Simulation summary

| Compound | Space group | Case | Method | Remark | Result | expt. |
|---|---|---|---|---|---|---|
| hexagonal ScGaAlN3 | P63mc, No. 186 | - | DSH | - | calculated largest eigenvalue gap in the neighborhood of the Fermi level 4.612 eV; calculated gap between the highest occupied and lowest unoccupied levels 4.612 eV | - |
| hexagonal yttrium indate | P63cm, No. 185 | Li substitutional on In (Li_In), 1 of 6 replaced | hybrid DFT (HSE06) | - | calculated largest eigenvalue gap in the neighborhood of the Fermi level 1.776 eV; calculated gap between the highest occupied and lowest unoccupied levels 1.776 eV; M_tot per cell 2 μB; maximum local spin moment 0.794 μB | undoped YInO3 (P63cm): band gap 3.8 eV (powder, diffuse reflectance edge) |
| 2H-YCuO2 | P63/mmc, No. 194 | Lu substitutional on Y (Lu_Y), 1 of 8 replaced | hybrid DFT (HSE06) | - | calculated largest eigenvalue gap in the neighborhood of the Fermi level 3.947 eV; calculated gap between the highest occupied and lowest unoccupied levels 3.947 eV | undoped YCuO2 (phase not stated): optical gap 3.5 eV |
| monoclinic calcium tungsten oxide | C2/c, No. 15 | neutral O-site vacancy (V_O), cell size N_atoms = 24 | GW (G0W0@r2SCAN) | doubtful | calculated largest eigenvalue gap in the neighborhood of the Fermi level 3.485 eV | - |
| MgScInS4 | Imma | - | DFT (r2SCAN) | - | calculated largest eigenvalue gap in the neighborhood of the Fermi level 1.127 eV; calculated gap between the highest occupied and lowest unoccupied levels 1.127 eV | - |
| 2H-SiC | P63mc | O substituting for C, 1 in 18 | DFT (r2SCAN) | - | calculated largest eigenvalue gap in the neighborhood of the Fermi level 1.253 eV; calculated gap between the highest occupied and lowest unoccupied levels 0.484 eV | undoped SiC (2H, P63mc): band gap 3.2 eV |
| sigma-nickel diphosphate | P21/c, No. 14 | neutral Ni-site vacancy (V_Ni), cell size N_atoms = 44 | DFT (r2SCAN) | not the ground state | calculated largest eigenvalue gap in the neighborhood of the Fermi level 2.046 eV; calculated gap between the highest occupied and lowest unoccupied levels 0.000 eV | - |
| triclinic Al6PAsSb4 | P1, No. 1 | Sn substitutional on Al (Sn_Al) (site 6 of 6), 1 of 24 replaced | DFT (r2SCAN) | - | calculated largest eigenvalue gap in the neighborhood of the Fermi level 0.840 eV; calculated gap between the highest occupied and lowest unoccupied levels 0.000 eV | - |
| rhombohedral GaAl4P2As3 | R3m, No. 160 | neutral As-site vacancy (V_As) (site 3 of 3), cell size N_atoms = 70 | r2SCAN+D4 | - | calculated largest eigenvalue gap in the neighborhood of the Fermi level 1.196 eV; calculated gap between the highest occupied and lowest unoccupied levels 0.000 eV | - |
| trigonal Cd2SeTe | P3m1, No. 156 | Cl substitutional on Te (Cl_Te), 1 of 9 replaced | hybrid DFT (HSE06) | - | calculated largest eigenvalue gap in the neighborhood of the Fermi level 1.070 eV; calculated gap between the highest occupied and lowest unoccupied levels 0.000 eV | - |
| orthorhombic Ga5AlP3Sb3 | Pmm2, No. 25 | - | hybrid DFT (HSE06) | - | calculated largest eigenvalue gap in the neighborhood of the Fermi level 0.959 eV; calculated gap between the highest occupied and lowest unoccupied levels 0.959 eV | - |
| rhombohedral Sc2CdSnO6 | R3, No. 146 | neutral Sc-site vacancy (V_Sc) (site 1 of 2), cell size N_atoms = 40 | DFT (PBEsol) | - | calculated largest eigenvalue gap in the neighborhood of the Fermi level 2.301 eV; calculated gap between the highest occupied and lowest unoccupied levels 0.000 eV | - |
| magnesia | - | Ga substitutional on Mg (Ga_Mg), dopant: Ga, 12.5% | TASK | - | calculated largest eigenvalue gap in the neighborhood of the Fermi level 3.808 eV; calculated gap between the highest occupied and lowest unoccupied levels 0.000 eV | undoped MgO (rock salt, Fm-3m): band gap 7.83 eV |
| monoclinic fergusonite lutetium orthoniobate | - | - | hybrid DFT (HSE06) | - | calculated largest eigenvalue gap in the neighborhood of the Fermi level 5.223 eV; calculated gap between the highest occupied and lowest unoccupied levels 5.223 eV | - |
| triclinic LiGeSe2 | P-1, No. 2 | - | BEEF-vdW | - | calculated largest eigenvalue gap in the neighborhood of the Fermi level 1.271 eV; calculated gap between the highest occupied and lowest unoccupied levels 1.271 eV | band gap 2.08 eV (UV-visible-NIR diffuse reflectance) |
| cubic dimagnesium silicate | Fd-3m, No. 227 | Mo substitutional on Mg (Mo_Mg), 1 of 16 replaced | MS1 | - | calculated largest eigenvalue gap in the neighborhood of the Fermi level 3.101 eV; calculated gap between the highest occupied and lowest unoccupied levels 1.996 eV | undoped Mg2SiO4 (forsterite, Pnma): optical gap 7.5 eV (single crystal, onset of absorption, possibly excitonic, band gap may be higher, optical transmission) |